When trigonal AlBN2 (#156) is calculated with GLLB-SC, the calculated minimum direct band gap is 6.394 eV.
We ran PW91 on an ultrathin sheet of cadmium(II) iodide (+1% biaxial strain in its plane) and found that its calculated minimum direct band gap is 2.626 eV.
When trigonal selenium (#152) (+1.5% biaxial strain in the (0001) plane) is calculated with HSE06@PBE, the calculated minimum direct band gap is 1.270 eV. Experiment gives unstrained Se (P3221) a smallest direct gap of 1.95 eV (at an unstated temperature).
We ran PBE0@PBE on orthorhombic MgSiN2 (Pna21) and found that its calculated minimum direct band gap is 6.637 eV. As measured, MgSiN2 (Pna21) has a smallest direct gap of 6.35 eV (film, optical transmittance).
We ran GGA-PBEsol on orthorhombic SrBaF2Cl2 (#74) (-0.5% uniaxial strain along [010]) and found that its calculated minimum direct band gap is 5.510 eV.
When orthorhombic ordered Ta1.5Nb0.5O5 (#25) (+1.5% biaxial strain in the (001) plane, other dimensions held) is calculated with GGA-PBE, the calculated minimum direct band gap is 2.386 eV.
When tetragonal CdSrPF (#129) is calculated with r²SCAN0, the calculated minimum direct band gap is 2.974 eV.
We ran HSE on orthorhombic TiSnBa2O6 (#25) and found that its calculated minimum direct band gap is 3.979 eV.
When tetragonal TiSnPb2O6 (#99) is calculated with LAK, the calculated minimum direct band gap is 2.895 eV.
When trigonal InGa2N3 (#164) (+1% uniaxial strain along [11-20]) is calculated with WC (remark: doubtful: the gap is so narrow that the bands may be crossed or inverted), the calculated minimum direct band gap is 0.977 eV.
We ran HSE06@PBE on orthorhombic cesium lead trifluoride (#38) and found that its calculated minimum direct band gap is 4.194 eV.
When tetragonal SnHfPb2O6 (#83) is calculated with LDA, the calculated minimum direct band gap is 2.271 eV.